Calculations on Li6Al2Sn (space group P-3m1) with r2SCAN yield a mean atomic volume of 16.9 Å3/atom.

Calculations on ordered Sn<sub>0.5</sub>Ge<sub>0.5</sub>Se (space group Pmc2<sub>1</sub>) with r²SCAN+rVV10 yield a mean atomic volume of 25.3 Å3/atom.

With HSE06+D3, we obtain for CaZn<sub>2</sub>P<sub>2</sub> (calcium zinc phosphide) (space group P-3m1) a mean atomic volume of 18.3 Å3/atom. As measured, CaZn2P2 (P-3m1) has a volume of 19.31 Å³/atom (diffraction).

With r2SCAN, we obtain for the Sr-Pd-Be compound SrPd<sub>3</sub>Be (space group Pm-3m) a mean atomic volume of 17.3 Å3/atom.

With r2SCAN, we obtain for L12 FeNi<sub>3</sub> (space group Pm-3m) a mean atomic volume of 10.8 Å3/atom. When it is measured, the volume is 11.14 Å³/atom (diffraction).

With r2SCAN, we obtain for zirconium dioxide (ZrO<sub>2</sub>) (space group P2<sub>1</sub>/m) a mean atomic volume of 11.8 Å3/atom. Experimentally, ZrO2 (P21/c) has a volume of 11.88 Å³/atom (diffraction).

Calculations on Sr2NbO4 (space group Cmce) with r²SCAN+rVV10 yield a mean atomic volume of 14.5 Å3/atom.

With LDA, we obtain for LiGeSb (space group F-43m) a mean atomic volume of 19.6 Å3/atom.

With r2SCAN, we obtain for cesium tetrafluoroantimonate(III) (CsSbF<sub>4</sub>) (space group P2<sub>1</sub>) a mean atomic volume of 22.0 Å3/atom. Experiment gives CsSbF4 (Pbam) a volume of 20.03 Å³/atom (diffraction).

Calculations on NaZnP (sodium zinc phosphide) (space group P4/nmm) with PBEsol yield a mean atomic volume of 18.3 Å3/atom.

Calculations on LiSbP2Se6 (space group No. 14) with r²SCAN+rVV10 yield a mean atomic volume of 24.4 Å3/atom.

With r²SCAN+D4, we obtain for Ga<sub>3</sub>AsSe<sub>2</sub> (space group P3m1) a mean atomic volume of 24.0 Å3/atom.